Simulation summary

Measurements on unstrained ZrSiO4 (zircon, tetragonal, I41/amd) find a highest zone-centre phonon of 1008 cm⁻¹ (Raman spectroscopy). PBE gives ZrSiO4 (I41/amd) (-3% uniaxial strain along [110]) (remark: without LO-TO splitting) a highest-frequency Γ mode without LO–TO splitting of 978 cm^-1.
GLLB-SC predicts that Li₂CuTeS₃I (Cm, No. 8) (+2% equibiaxial strain in (010), other strain components zero) has an effective mass of electrons of 0.43 m0.
As measured, LiBeAs (P4/nmm) has a volume of 14.57 Å³/atom (diffraction). LDA predicts that LiBeAs (P4/nmm, No. 129) has a cell volume per atom of 13.7 Å3/atom.
As measured, unstrained K2SiF6 (hieratite, Fm-3m) has a refractive index of 1.34 (at 589 nm). PBE predicts that cubic potassium silicofluoride (Fm3̄m, No. 225) (+3% equibiaxial strain in (001), other strain components zero) has a lowest zone-centre optic mode frequency (negative when imaginary) of -37.60 cm^-1, an ε_∞ (isotropic average) of 1.808, a long-wavelength index of refraction (isotropic average) of 1.345 and a refractive index difference n_e − n_o of -0.002.
rev-vdW-DF2 predicts that TaSi₂C₃ (Imm2, No. 44) has a lattice constant a of 2.786 angstrom, a cell parameter along the b axis of 3.088 angstrom, a lattice constant c of 16.13 angstrom, a volumetric mass density of 6.536 g/cm^3, an average nearest-neighbor distance of 1.822 angstrom and a smallest first-neighbour distance of carbon of 1.632 angstrom.
LDA gives HfTiC₂ (P4/mmm, No. 123) a density of states N(E) averaged over approximately E_F ± 0.2 eV of 0.151 states/eV per atom and an avg. Fermi velocity v_F of 5.302 10⁵ m/s.
PBE predicts that VMn2Sn (Ama2) (remark: doubtful) has a lattice constant a of 4.389 angstrom, a cell parameter along the b axis of 9.728 angstrom, a lattice constant c of 5.484 angstrom, a volumetric mass density of 7.931 g/cm^3 and an average nearest-neighbor distance of 2.469 angstrom.
PET-OMAD-S (machine-learned potential) gives KNaO (F-43m) (at 15 GPa) a cell volume per atom of 14.2 Å3/atom.